Computed values

formula  space group  system  method  incompressibility [GPa]  lab value
CoCuAs  F-43m  -  PET-OMat-S (machine-learned potential)  118  -
Zr2PtIr3Si4 (zirconium platinum iridium silicide)  P-4m2  -  PET-OMat-S (machine-learned potential)  200  -
Pt2CoNi9 intermetallic  P4/mmm  -  MACE-MPA-0 (machine-learned potential)  219  -
MgPt2Ni intermetallic  P4/mmm  spins ferromagnetic  DFT (r2SCAN)  182  -
Mg2PtAl  P63/mmc  -  PET-OMat-S (machine-learned potential)  90  -
ZrPt2Ga  P42/mmc  -  DFT-PBEsol  189  -
YGaCl6  Fm-3m  -  AM05  42  -
Ti2Rh2Co2ZnAl  P-4m2  -  DFT-PBEsol  207  -
Ag4Bi  C2/m  -  PET-MAD-S 1.6 (machine-learned potential)  83  -
Nb8Ni3Pd  C2/m  -  DFT (r2SCAN)  191  -
CdMg2S2Se  R3m  -  DFT (r2SCAN)  57  -
Mo2V2FeCoGa2  P-4m2  -  PET-OMat-S (machine-learned potential)  173  -
Ag3TlZrS4 (silver thallium zirconium sulfide)  P-43m  -  hybrid DFT (HSE06)  33  -
Li2HgSiSe4  I-42m  -  DFT-PBEsol  38  -
Sr4Sb2O  I4mm  -  DFT-PBEsol  42  -
Ga3PAs2  I-4m2  on the lattice of In3PAs2  PET-OMat-S (machine-learned potential)  17  -
Nb2GeAs3  P-4m2  -  hybrid DFT (HSE06)  152  -
CaAg2SnSSe3  P1  -  MACE-MPA-0 (machine-learned potential)  24  -
Co2FeNi3 intermetallic  P4/mmm  -  DFT-PBEsol  227  -
MnAlB  Cmmm  -  MACE-MPA-0 (machine-learned potential)  186  -
Hf3Nb4N7  C2/m  -  DFT-PBEsol  291  -
C10Br8N2  P2_1/c  -  rVV10  13  -
CoCu3Sn4 intermetallic  P-3m1  -  DFT-PBEsol  104  -
Rb5AgAs2 (rubidium silver arsenide)  R-3m  -  WC  19  -
Cu3SiTe4  I-42m  -  PET-OMat-S (machine-learned potential)  54  -
Cd3MgSe4 (cadmium magnesium selenide)  R3m  -  DFT (r2SCAN)  51  -
CaSc2Zn6 intermetallic  P6/mmm  -  MACE-MPA-0 (machine-learned potential)  58  -
MoCu2 intermetallic  I4/mmm  -  MACE-MPA-0 (machine-learned potential)  169  -
Ba2VInAl2S8  P-42m  -  DFT-PBEsol  34  -
AlTa3C4  C2/m  -  MACE-MPA-0 (machine-learned potential)  325  -
CaV2O6 (calcium vanadium oxide)  P-31m  -  CHGNet 0.3.0 (machine-learned potential)  79  CaV2O6 (C2/m): bulk modulus = 49.1 GPa (powder, high-pressure synchrotron X-ray diffraction)
cubic ZrO2  -  -  DFT-PBEsol  254  ZrO2 (cubic, Fm-3m): bulk modulus = 239 GPa (film, nanostructure, nanocrystalline, 5-10 nm grains, stabilizer-free, derived from indentation, nanoindentation)